First-principles data

SnO2 [P-3m1]; GW (G0W0 from PBE); calculated energy gap: 3.2 eV [observed: SnO2 (P42/mnm): band gap 3.5 eV (approximate)]
barium metal-I, at a pressure of 4.5 GPa; revPBE; volume: 48 A^3/atom [observed: Ba (Im-3m) at ambient pressure: volume 62.50 Å³/atom (5 K, diffraction)]
Al3P2N [P3m1]; r2SCAN meta-GGA; orientationally averaged effective hole mass (harmonic average): 0.391 m_e
Al4 Os1 Ru3 [#229]; LAK; volume: 14 A^3/atom
YLi5 [P6/mmm]; DFT (PBEsol); mass density: 1.593 g/cm^3; mean nearest-neighbour distance: 2.881 Å; a-axis length: 5.757 Å; c: 4.488 Å; Li-site bond distance averaged over the first neighbor shell: 2.821 Å
FeAs2 (iron diarsenide) [#58]; DFT (PBEsol) (remark: doubtful: the gap is so narrow that the bands may be inverted); electron effective mass m*: 1.51 m_e
Ag1 Cu2 Ni1 [#123], at the lattice parameters of NiCu2Zn; LDA (VWN) (remark: doubtful); mean Fermi speed: 5.481 10⁵ m/s
InP (indium(III) phosphide), +0.75% isotropic strain within the (001) plane; PET-MAD-S 1.6 (machine-learned potential); E_strain: 0.695 meV atom⁻¹; mean in-plane stress σ∥ (positive = tensile): 0.580 GPa
Mo1 Ni1 [#221]; DFT (PBEsol) (remark: without LO-TO splitting); highest-frequency Γ mode without LO–TO splitting: 56 1/cm
Ca4SeS3 [Pm-3m]; PET-OMAD-S (machine-learned potential); volume: 23 A^3/atom
Cu1 Pt1 [#187], at the lattice parameters of AlCu; r2SCAN meta-GGA; mean Fermi speed: 6.984 10⁵ m/s; isotropically averaged Drude plasma energy: 6.678 eV; unscreened plasma energy in the basal plane: 7.597 eV; Drude plasma frequency for light polarized along c: 4.284 eV; orientationally averaged ρλ figure of merit: 8.609 10⁻¹⁶ Ω m²; (ρλ)_ab: 6.783 10⁻¹⁶ Ω m²
ordered Na1.25Li0.75Te [#215]; DFT (PBEsol); εs: 9
SrAlSiH [P3m1]; HSE06@PBE; calculated energy gap: 1.0 eV [observed: band gap 0.63 eV (powder, optical absorption)]
ZnO (zinc(II) oxide), under uniaxial strain of +1% in the [0001] direction; HSE06@PBE; calculated energy gap: 2.5 eV [observed: unstrained ZnO (wurtzite, P63mc): band gap 3.37 eV]
L12 ScAl3 [Pm-3m], at 10 GPa; PET-MAD-S 1.6 (machine-learned potential) (remark: without LO-TO splitting); highest-frequency Γ mode without LO–TO splitting: 388 1/cm
NaSnAs [P63mc], on the lattice of NaSnP; DFT-LDA; calculated energy gap: 0.4 eV [observed: unstrained NaSnAs (P63mc): band gap 0.65 eV (powder, diffuse reflectance)]